{"compound": "GaBP₂", "space_group": "R3m", "method": "PET-OMat-S (machine-learned potential)", "shear modulus (Hill average) [GPa]": 69.52, "Young's modulus (Hill average) [GPa]": 170.7, "elastic constant C11 [GPa]": 190.4, "elastic constant C12 [GPa]": 48.08, "elastic constant C13 [GPa]": 53.33, "elastic constant C33 [GPa]": 258.3}
{"compound": "NbMoS₄", "system": "ultrathin sheet", "method": "LDA", "density of states within about 0.2 eV of the Fermi level [states/eV per atom]": 0.508}
{"compound": "LaVGeN", "space_group": "P4/nmm", "method": "vdW-DF3-opt2", "calculated band gap [eV]": 0.00}
{"compound": "delafossite LaCuO₂", "system": "under biaxial strain of +0.8% in the (101̄0) plane", "method": "r2SCAN", "volume [Å³ per atom]": 18.2, "experiment": "unstrained LaCuO2 (R-3m): volume = 18.10 Å³/atom (diffraction)"}